{"compound": "tetragonal CSi3", "space_group": "P-4m2", "method": "r2SCAN", "density [g/cm³]": 2.721, "mean distance to the nearest neighbour [Å]": 2.061, "lattice constant a [Å]": 3.428, "lattice constant c [Å]": 4.999, "mean distance from the C site to its 4 nearest neighbours [Å]": 1.992}
{"compound": "LaLu3S4", "space_group": "Pm-3m", "method": "PBEsol", "density [g/cm³]": 8.075, "mean distance to the nearest neighbour [Å]": 2.731, "lattice constant a [Å]": 5.461, "mean distance from La to its 6 nearest neighbours [Å]": 2.731, "mean distance from Lu to its 6 nearest neighbours [Å]": 2.731}
{"compound": "hexagonal AlRhCu6", "space_group": "P-6m2", "method": "PBEsol", "density [g/cm³]": 8.861, "mean distance to the nearest neighbour [Å]": 2.553, "lattice constant a [Å]": 5.147, "lattice constant c [Å]": 4.176, "mean distance from the Al site to its 12 nearest neighbours [Å]": 2.573}
{"compound": "hexagonal IrAu", "space_group": "P-6m2", "method": "PBEsol", "density [g/cm³]": 20.81, "mean distance to the nearest neighbour [Å]": 2.760, "lattice constant a [Å]": 2.760, "lattice constant c [Å]": 4.709, "mean distance from the Au site to its 12 nearest neighbours [Å]": 2.801}
{"compound": "zinc-blende AlP", "space_group": "F-43m", "system": "-3% biaxial strain in the (001) plane", "method": "PBEsol", "density [g/cm³]": 2.431, "mean distance to the nearest neighbour [Å]": 2.345, "shortest distance from Al to its first shell of neighbours [Å]": 2.345, "longest distance from Al to its first shell of neighbours [Å]": 2.345, "strain normal to the (001) plane [%]": 2.982, "experiment": "unstrained AlP (zincblende, F-43m): density 2.42 g/cm³ (298 K)"}
{"compound": "rock-salt CaO", "space_group": "Fm-3m", "system": "+3.6% biaxial strain in the (001) plane", "method": "PBEsol", "density [g/cm³]": 3.240, "mean distance to the nearest neighbour [Å]": 2.348, "shortest distance from O to its first shell of neighbours [Å]": 2.348, "longest distance from O to its first shell of neighbours [Å]": 2.474, "strain normal to the (001) plane [%]": -1.689, "experiment": "unstrained CaO (Fm-3m): density 3.37 g/cm³ (298 K)"}
{"compound": "AlAs", "system": "-2.25% biaxial strain in the (001) plane", "method": "PBEsol", "density [g/cm³]": 3.795, "mean distance to the nearest neighbour [Å]": 2.439, "shortest distance from Al to its first shell of neighbours [Å]": 2.439, "longest distance from Al to its first shell of neighbours [Å]": 2.439, "strain normal to the (001) plane [%]": 2.198, "experiment": "unstrained AlAs (F-43m): density 3.72 g/cm³"}
{"compound": "tetragonal YAlGe", "space_group": "I4_1md", "method": "PBEsol", "density [g/cm³]": 5.117, "mean distance to the nearest neighbour [Å]": 2.638, "lattice constant a [Å]": 4.097, "lattice constant c [Å]": 14.58, "mean distance from the Y site to its 12 nearest neighbours [Å]": 3.154}
{"compound": "rhombohedral PbSnSe2", "space_group": "R-3m", "method": "PBEsol", "density [g/cm³]": 7.341, "mean distance to the nearest neighbour [Å]": 2.997, "lattice constant a [Å]": 4.260, "lattice constant c [Å]": 20.89, "mean distance from the Sn site to its 6 nearest neighbours [Å]": 2.981}
{"compound": "rock-salt SrTe", "method": "PBEsol", "density [g/cm³]": 4.938, "mean distance to the nearest neighbour [Å]": 3.308, "lattice constant a [Å]": 6.615, "mean distance from the Sr site to its 6 nearest neighbours [Å]": 3.308, "experiment": "density 4.83 g/cm³ (rock-salt), a = 6.659 Å (powder, X-ray diffraction)"}
{"compound": "trigonal SnSi3", "space_group": "P3m1", "method": "r2SCAN", "density [g/cm³]": 3.593, "mean distance to the nearest neighbour [Å]": 2.421, "lattice constant a [Å]": 4.024, "lattice constant c [Å]": 6.689, "mean distance from the Sn site to its 4 nearest neighbours [Å]": 2.547}
{"compound": "MgHg2Te3", "space_group": "I-4m2", "method": "PBEsol", "density [g/cm³]": 6.542, "mean distance to the nearest neighbour [Å]": 2.803, "lattice constant a [Å]": 4.616, "lattice constant c [Å]": 19.26, "mean distance from the Hg site to its 4 nearest neighbours [Å]": 2.823}
{"compound": "fluorite-type PtGa2", "space_group": "Fm-3m", "system": "-2% biaxial strain in the (110) plane", "method": "PBEsol", "density [g/cm³]": 10.87, "mean distance to the nearest neighbour [Å]": 2.540, "shortest distance from Pt to its first shell of neighbours [Å]": 2.540, "longest distance from Pt to its first shell of neighbours [Å]": 2.565, "strain normal to the (110) plane [%]": 2.478}
{"compound": "tetragonal CaCdO2", "space_group": "P4/mmm", "method": "PBEsol", "density [g/cm³]": 5.767, "mean distance to the nearest neighbour [Å]": 2.364, "mean distance from Cd to its 6 nearest neighbours [Å]": 2.368, "mean distance from Ca to its 6 nearest neighbours [Å]": 2.368}
{"compound": "antifluorite Li2Se", "space_group": "Fm-3m", "system": "-0.8% uniaxial strain along [001]", "method": "PBEsol", "density [g/cm³]": 2.946, "mean distance to the nearest neighbour [Å]": 2.571, "shortest distance from Se to its first shell of neighbours [Å]": 2.571, "longest distance from Se to its first shell of neighbours [Å]": 2.571, "mean transverse strain [%]": 0.173, "experiment": "unstrained Li2Se (fluorite, Fm-3m): density 2.83 g/cm³ (X-ray)"}
{"compound": "hexagonal WHfC2", "space_group": "P-6m2", "method": "r2SCAN", "density [g/cm³]": 12.19, "mean distance to the nearest neighbour [Å]": 2.143, "lattice constant a [Å]": 3.712, "lattice constant c [Å]": 4.410, "mean distance from the Hf site to its 4 nearest neighbours [Å]": 2.159}
{"compound": "tetragonal ZrRuCoSi2", "space_group": "I-4m2", "method": "r2SCAN", "density [g/cm³]": 7.062, "mean distance to the nearest neighbour [Å]": 2.431, "lattice constant a [Å]": 3.885, "lattice constant c [Å]": 9.577, "mean distance from the Co site to its 4 nearest neighbours [Å]": 2.292}
{"compound": "zinc-blende GaP", "space_group": "F-43m", "method": "PBEsol", "density [g/cm³]": 4.167, "mean distance to the nearest neighbour [Å]": 2.353, "lattice constant a [Å]": 5.435, "mean distance from the Ga site to its 4 nearest neighbours [Å]": 2.353, "experiment": "density 4.13 g/cm³ (zincblende, 300 K), a = 5.451 Å (powder X-ray diffraction)"}
{"compound": "tetragonal ZrAl", "space_group": "P4/mmm", "method": "PBEsol", "density [g/cm³]": 5.223, "mean distance to the nearest neighbour [Å]": 2.969, "mean distance from Zr to its 12 nearest neighbours [Å]": 2.985, "mean distance from Al to its 12 nearest neighbours [Å]": 2.985, "experiment": "ZrAl (Cmcm): density 5.022 g/cm³ (X-ray density)"}
{"compound": "wurtzite ZnS", "method": "PBEsol", "density [g/cm³]": 4.204, "mean distance to the nearest neighbour [Å]": 2.320, "lattice constant a [Å]": 3.783, "lattice constant c [Å]": 6.211, "mean distance from the Zn site to its 4 nearest neighbours [Å]": 2.321, "experiment": "density 4.09 g/cm³ (wurtzite 2H, X-ray density), a = 3.82, c = 6.26 Å (hexagonal)"}
{"compound": "bcc Ta", "system": "-0.5% biaxial strain in the (001) plane", "method": "PBEsol", "density [g/cm³]": 17.11, "mean distance to the nearest neighbour [Å]": 2.836, "shortest distance from Ta to its first shell of neighbours [Å]": 2.836, "longest distance from Ta to its first shell of neighbours [Å]": 2.836, "strain normal to the (001) plane [%]": 0.553, "experiment": "unstrained Ta (cubic, Im-3m): density 16.6 g/cm³"}
{"compound": "2H delafossite AgInO2", "method": "PBEsol", "density [g/cm³]": 7.213, "mean distance to the nearest neighbour [Å]": 2.090, "lattice constant a [Å]": 3.286, "lattice constant c [Å]": 12.54, "mean distance from the Ag site to its 2 nearest neighbours [Å]": 2.059}
{"compound": "rhombohedral TiMoC", "space_group": "R3m", "method": "PBEsol", "density [g/cm³]": 6.931, "mean distance to the nearest neighbour [Å]": 2.090, "lattice constant a [Å]": 3.019, "lattice constant c [Å]": 14.19, "mean distance from the Ti site to its 3 nearest neighbours [Å]": 2.093}
{"compound": "rhombohedral Ga2PAs", "space_group": "R-3m", "method": "PBEsol", "density [g/cm³]": 5.805, "mean distance to the nearest neighbour [Å]": 2.568, "lattice constant a [Å]": 3.637, "lattice constant c [Å]": 18.38, "mean distance from the Ga site to its 6 nearest neighbours [Å]": 2.601}
{"compound": "rock-salt NaI", "method": "PBEsol", "density [g/cm³]": 3.785, "mean distance to the nearest neighbour [Å]": 3.204, "lattice constant a [Å]": 6.408, "mean distance from the I site to its 6 nearest neighbours [Å]": 3.204, "experiment": "density 3.67 g/cm³ (undoped), a = 6.46 Å (300 K)"}
{"compound": "PtGeO2", "space_group": "R-3m", "method": "r2SCAN", "density [g/cm³]": 10.14, "mean distance to the nearest neighbour [Å]": 2.042, "lattice constant a [Å]": 3.017, "lattice constant c [Å]": 18.68, "mean distance from the Ge site to its 6 nearest neighbours [Å]": 2.035}
{"compound": "tetragonal K4Mg4Sb3P", "space_group": "I4mm", "method": "PBEsol", "density [g/cm³]": 3.019, "mean distance to the nearest neighbour [Å]": 3.006, "lattice constant a [Å]": 6.647, "lattice constant c [Å]": 16.18, "mean distance from Sb to its 4 nearest neighbours [Å]": 2.907, "mean distance from P to its 4 nearest neighbours [Å]": 2.646}
{"compound": "trigonal Nb4Si2CN", "space_group": "P-3m1", "method": "PBEsol", "density [g/cm³]": 6.959, "mean distance to the nearest neighbour [Å]": 2.297, "lattice constant a [Å]": 3.191, "lattice constant c [Å]": 12.28, "mean distance from the Si site to its 12 nearest neighbours [Å]": 2.920}
{"compound": "cubic BaSr3Te4", "space_group": "Pm-3m", "method": "PBEsol", "density [g/cm³]": 5.007, "mean distance to the nearest neighbour [Å]": 3.355, "lattice constant a [Å]": 6.709, "mean distance from Ba to its 6 nearest neighbours [Å]": 3.355, "mean distance from Sr to its 6 nearest neighbours [Å]": 3.355}
{"compound": "Mg4AgPd3Sb4", "space_group": "P-43m", "method": "PBEsol", "density [g/cm³]": 6.667, "mean distance to the nearest neighbour [Å]": 2.724, "lattice constant a [Å]": 6.316, "mean distance from Pd to its 8 nearest neighbours [Å]": 2.719, "mean distance from Ag to its 8 nearest neighbours [Å]": 2.784}
{"compound": "trigonal TaMoCAs", "space_group": "P3m1", "method": "PBEsol", "density [g/cm³]": 11.33, "mean distance to the nearest neighbour [Å]": 2.314, "lattice constant a [Å]": 3.057, "lattice constant c [Å]": 6.585, "mean distance from the As site to its 6 nearest neighbours [Å]": 2.603}
{"compound": "tetragonal Sr2CaN2", "space_group": "I4/mmm", "method": "PBEsol", "density [g/cm³]": 3.748, "mean distance to the nearest neighbour [Å]": 2.437, "lattice constant a [Å]": 3.772, "lattice constant c [Å]": 15.16, "mean distance from the Ca site to its 2 nearest neighbours [Å]": 2.280}